Calculated properties

CsCl-type YCu; r²SCAN; Hill-averaged Poisson ratio: 0.294; polycrystalline P-wave velocity: 4.491 km/s; S-wave velocity of the polycrystalline material: 2.426 km/s; Debye temperature (elastic): 293.4 K; vs measured: Poisson's ratio 0.3 (from measured elastic constants); YCu (Pnma): Debye temperature 260 K (calorimetric, calorimetry 2-80 K)
rock-salt HfN [Fm-3m, #225]; WC; Hill-averaged Poisson ratio: 0.260; polycrystalline P-wave velocity: 6.023 km/s; S-wave velocity of the polycrystalline material: 3.430 km/s; Debye temperature (elastic): 503.1 K; vs measured: Poisson's ratio 0.28 (sound velocity), Debye temperature 421 K (B1, calorimetric, computed per mole of metal atoms only, low-temperature specific heat)
rock-salt ZrN [Fm-3m, #225]; GGA-PBE; Hill-averaged Poisson ratio: 0.252; polycrystalline P-wave velocity: 7.894 km/s; S-wave velocity of the polycrystalline material: 4.543 km/s; Debye temperature (elastic): 653.8 K; vs measured: Poisson's ratio 0.26, Debye temperature 515 K (calorimetric)
Ba [Im-3m, #229]; GGA-PBE; Hill-averaged Poisson ratio: 0.186; polycrystalline P-wave velocity: 3.123 km/s; S-wave velocity of the polycrystalline material: 1.939 km/s; Debye temperature (elastic): 165.7 K; vs measured: Poisson's ratio 0.28 (A2, 298 K), longitudinal speed of sound 2080 m/s (bcc, 293 K), transverse speed of sound 1160 m/s, or 1.16 km/s (295 K), Debye temperature 110 K (low temperature)